Computed values

Formula & Symmetry & Method & Result & observed \\
\hline
Ti$_{2}$CrCo & Fm$\bar{3}$m & MACE-MPA-0 (machine-learned potential) & Hill-averaged shear modulus G$_{H}$ 69.86 GPa; Hill-averaged Young's modulus 184.1 GPa; elastic stiffness constant C$_{11}$ 297.2 GPa; elastic stiffness constant C$_{12}$ 104.0 GPa; elastic stiffness constant C$_{44}$ 56.12 GPa; ν$_{H}$ 0.318 & - \\
Co2HfSiGe & Cmcm & SevenNet-l3i5 (machine-learned potential) & Hill-averaged shear modulus G$_{H}$ 46.58 GPa; Hill-averaged Young's modulus 128.6 GPa; highest Γ-point phonon frequency of the simulation cell 412.1 cm^-1; formation energy referenced to the I4/mmm phases of Co$_{2}$HfSi$_{2}$ and Co$_{2}$HfGe$_{2}$ -15.06 meV atom⁻¹; ν$_{H}$ 0.380; longitudinal wave speed c$_{L}$ in a polycrystal 5.044 km s⁻¹ & - \\
ordered Pb$_{4}$Se$_{1.5}$S$_{1.5}$ & C2/m & SevenNet-l3i5 (machine-learned potential) & Hill-averaged shear modulus G$_{H}$ 7.94 GPa; Hill-averaged Young's modulus 21.67 GPa; highest Γ-point phonon frequency of the simulation cell 215.0 cm^-1; ν$_{H}$ 0.365; longitudinal wave speed c$_{L}$ in a polycrystal 2.187 km s⁻¹; transverse wave speed c$_{T}$ in a polycrystalline solid 1.007 km s⁻¹ & - \\
ordered Ta$_{2.5}$Nb$_{1.5}$N$_{3}$ & C2/m & PET-OMat-S (machine-learned potential) & Hill-averaged shear modulus G$_{H}$ 143.8 GPa; Hill-averaged Young's modulus 369.4 GPa; highest Γ-point phonon frequency of the simulation cell 611.0 cm^-1; formation energy referenced to the I4/mmm phases of Nb$_{4}$N$_{3}$ and Ta$_{4}$N$_{3}$ -11.93 meV atom⁻¹; ν$_{H}$ 0.284; longitudinal wave speed c$_{L}$ in a polycrystal 6.189 km s⁻¹ & - \\
Ti5CN4 & I4/mmm & PET-MAD-S 1.6 (machine-learned potential) & Hill-averaged shear modulus G$_{H}$ 161.4 GPa; Hill-averaged Young's modulus 398.3 GPa; elastic stiffness constant C$_{11}$ 450.8 GPa; elastic stiffness constant C$_{12}$ 193.5 GPa; elastic stiffness constant C$_{13}$ 105.5 GPa; elastic stiffness constant C$_{33}$ 534.0 GPa & Ti5CN4 (alloy, Fm-3m): Young's modulus = 451 GPa (298 K, sound velocity) \\
Mo$_{4}$CoGaSe$_{7}$S & R3m & PET-OMat-S (machine-learned potential) & Hill-averaged shear modulus G$_{H}$ 36.93 GPa; Hill-averaged Young's modulus 98.66 GPa; highest Γ-point phonon frequency of the simulation cell 374.5 cm^-1; formation energy referenced to the F$\bar{4}$3m phases of Mo$_{4}$CoGaS$_{8}$ and Mo$_{4}$CoGaSe$_{8}$ 37.02 meV atom⁻¹; ν$_{H}$ 0.336; longitudinal wave speed c$_{L}$ in a polycrystal 4.804 km s⁻¹ & - \\
NaCdAs & F$\bar{4}$3m & r²SCAN & Hill-averaged shear modulus G$_{H}$ 26.63 GPa; Hill-averaged Young's modulus 66.82 GPa; elastic stiffness constant C$_{11}$ 83.22 GPa; elastic stiffness constant C$_{12}$ 26.41 GPa; elastic stiffness constant C$_{44}$ 25.51 GPa; ν$_{H}$ 0.254 & - \\
FePt$_{4}$Ni$_{7}$ & P$\bar{1}$ & EAM (force field) & Hill-averaged shear modulus G$_{H}$ 58.00 GPa; Hill-averaged Young's modulus 158.6 GPa; ν$_{H}$ 0.367; longitudinal wave speed c$_{L}$ in a polycrystal 4.353 km s⁻¹; transverse wave speed c$_{T}$ in a polycrystalline solid 1.996 km s⁻¹; elastic Debye temperature θ$_{D}$ 293.7 K & - \\
ordered ZnGe$_{0.5}$Si$_{0.5}$As$_{2}$ & I$\bar{4}$ & r²SCAN & Hill-averaged shear modulus G$_{H}$ 46.70 GPa; Hill-averaged Young's modulus 115.8 GPa; elastic stiffness constant C$_{11}$ 117.7 GPa; elastic stiffness constant C$_{12}$ 51.36 GPa; elastic stiffness constant C$_{13}$ 53.55 GPa; elastic stiffness constant C$_{33}$ 115.6 GPa & - \\
ordered Hg$_{0.5}$Zn$_{0.5}$Te & P3m1 & Stillinger-Weber (force field) & Hill-averaged shear modulus G$_{H}$ 17.11 GPa; Hill-averaged Young's modulus 45.87 GPa; elastic stiffness constant C$_{11}$ 77.75 GPa; elastic stiffness constant C$_{12}$ 38.60 GPa; elastic stiffness constant C$_{13}$ 32.91 GPa; elastic stiffness constant C$_{33}$ 69.36 GPa & - \\
Sc4GeS3 & I4/mmm & SevenNet-0 (machine-learned potential) & Hill-averaged shear modulus G$_{H}$ 31.33 GPa; Hill-averaged Young's modulus 83.72 GPa; elastic stiffness constant C$_{11}$ 164.9 GPa; elastic stiffness constant C$_{12}$ 43.94 GPa; elastic stiffness constant C$_{13}$ 45.23 GPa; elastic stiffness constant C$_{33}$ 167.0 GPa & - \\
ordered Zn$_{0.2}$Hg$_{0.8}$Se$_{0.2}$Te$_{0.8}$ & P1 & Stillinger-Weber (force field) & Hill-averaged shear modulus G$_{H}$ 16.21 GPa; Hill-averaged Young's modulus 43.56 GPa; highest Γ-point phonon frequency of the simulation cell 282.1 cm^-1; formation energy referenced to the I$\bar{4}$ phases of Zn$_{5}$SeTe$_{4}$ and Hg$_{5}$SeTe$_{4}$ 3.146 meV atom⁻¹; ν$_{H}$ 0.344; longitudinal wave speed c$_{L}$ in a polycrystal 2.969 km s⁻¹ & - \\
AgZnCdGaTe$_{4}$ & Pm & GGA-PBEsol & Hill-averaged shear modulus G$_{H}$ 15.57 GPa; Hill-averaged Young's modulus 41.91 GPa; highest Γ-point phonon frequency of the simulation cell 215.7 cm^-1; formation energy referenced to the Pm phases of AgCd$_{2}$GaTe$_{4}$ and AgZn$_{2}$GaTe$_{4}$ -1.639 meV atom⁻¹; ν$_{H}$ 0.345; longitudinal wave speed c$_{L}$ in a polycrystal 3.347 km s⁻¹ & - \\
CsCaHCl$_{2}$ & P4/mmm & GGA-PBEsol & Hill-averaged shear modulus G$_{H}$ 16.37 GPa; Hill-averaged Young's modulus 40.90 GPa; elastic stiffness constant C$_{11}$ 63.89 GPa; elastic stiffness constant C$_{12}$ 10.21 GPa; elastic stiffness constant C$_{13}$ 13.51 GPa; elastic stiffness constant C$_{33}$ 44.86 GPa & - \\
Si$_{2}$GeO$_{6}$ & C2 & MACE-MPA-0 (machine-learned potential) & Hill-averaged shear modulus G$_{H}$ 38.25 GPa; Hill-averaged Young's modulus 87.78 GPa; formation energy referenced to the P3221 phases of SiO$_{2}$ and GeO$_{2}$ 8.072 meV atom⁻¹; ν$_{H}$ 0.147; longitudinal wave speed c$_{L}$ in a polycrystal 5.508 km s⁻¹; transverse wave speed c$_{T}$ in a polycrystalline solid 3.542 km s⁻¹ & - \\
Pt$_{2}$B & Pnnm & PET-OMat-S (machine-learned potential) & Hill-averaged shear modulus G$_{H}$ 51.77 GPa; Hill-averaged Young's modulus 144.3 GPa; ν$_{H}$ 0.394; longitudinal wave speed c$_{L}$ in a polycrystal 4.205 km s⁻¹; transverse wave speed c$_{T}$ in a polycrystalline solid 1.762 km s⁻¹; elastic Debye temperature θ$_{D}$ 250.4 K & - \\
Sc3RhAl3Si2 & P-62m & SevenNet-l3i5 (machine-learned potential) & Hill-averaged shear modulus G$_{H}$ 43.67 GPa; Hill-averaged Young's modulus 115.8 GPa; elastic stiffness constant C$_{11}$ 161.4 GPa; elastic stiffness constant C$_{12}$ 85.05 GPa; elastic stiffness constant C$_{13}$ 87.67 GPa; elastic stiffness constant C$_{33}$ 155.2 GPa & - \\
Ag$_{2}$ZnSiTe$_{4}$ & I$\bar{4}$ & PET-OMat-S (machine-learned potential) & Hill-averaged shear modulus G$_{H}$ 15.83 GPa; Hill-averaged Young's modulus 42.10 GPa; elastic stiffness constant C$_{11}$ 56.60 GPa; elastic stiffness constant C$_{12}$ 35.14 GPa; elastic stiffness constant C$_{13}$ 34.60 GPa; elastic stiffness constant C$_{33}$ 50.28 GPa & - \\
Sc$_{3}$Ru$_{2}$Pt & P4/mmm & MACE-MPA-0 (machine-learned potential) & Hill-averaged shear modulus G$_{H}$ 66.82 GPa; Hill-averaged Young's modulus 174.2 GPa; elastic stiffness constant C$_{11}$ 260.9 GPa; elastic stiffness constant C$_{12}$ 90.07 GPa; elastic stiffness constant C$_{13}$ 90.33 GPa; elastic stiffness constant C$_{33}$ 266.6 GPa & - \\
ordered Cd$_{0.5}$Mg$_{0.25}$Zn$_{0.25}$O & P1 & MACE-MPA-0 (machine-learned potential) & Hill-averaged shear modulus G$_{H}$ 29.04 GPa; Hill-averaged Young's modulus 79.59 GPa; highest Γ-point phonon frequency of the simulation cell 506.6 cm^-1; formation energy referenced to the Cm phases of CdZnO$_{2}$ and CdMgO$_{2}$ -1.814 meV atom⁻¹; ν$_{H}$ 0.370; longitudinal wave speed c$_{L}$ in a polycrystal 5.095 km s⁻¹ & - \\
LaCuO$_{3}$ & P2$_{1}$/c & SevenNet-0 (machine-learned potential) & Hill-averaged shear modulus G$_{H}$ 24.59 GPa; Hill-averaged Young's modulus 61.89 GPa; ν$_{H}$ 0.258; longitudinal wave speed c$_{L}$ in a polycrystal 3.732 km s⁻¹; transverse wave speed c$_{T}$ in a polycrystalline solid 2.131 km s⁻¹; elastic Debye temperature θ$_{D}$ 283.6 K & - \\
Fe5CoNi4 & P4/mmm & PET-OMat-S (machine-learned potential) & Hill-averaged shear modulus G$_{H}$ 73.49 GPa; Hill-averaged Young's modulus 191.4 GPa; elastic stiffness constant C$_{11}$ 301.0 GPa; elastic stiffness constant C$_{12}$ 34.63 GPa; elastic stiffness constant C$_{13}$ 135.0 GPa; elastic stiffness constant C$_{33}$ 249.7 GPa & - \\
Y$_{2}$Ni$_{2}$O$_{5}$ & P4$_{2}$/m & GGA-PBEsol & Hill-averaged shear modulus G$_{H}$ 70.95 GPa; Hill-averaged Young's modulus 187.2 GPa; elastic stiffness constant C$_{11}$ 271.0 GPa; elastic stiffness constant C$_{12}$ 121.8 GPa; elastic stiffness constant C$_{13}$ 98.96 GPa; elastic stiffness constant C$_{33}$ 382.9 GPa & - \\
NbVB & I4/mmm & PET-OMat-S (machine-learned potential) & Hill-averaged shear modulus G$_{H}$ 123.3 GPa; Hill-averaged Young's modulus 313.7 GPa; elastic stiffness constant C$_{11}$ 334.4 GPa; elastic stiffness constant C$_{12}$ 256.1 GPa; elastic stiffness constant C$_{13}$ 99.46 GPa; elastic stiffness constant C$_{33}$ 482.6 GPa & - \\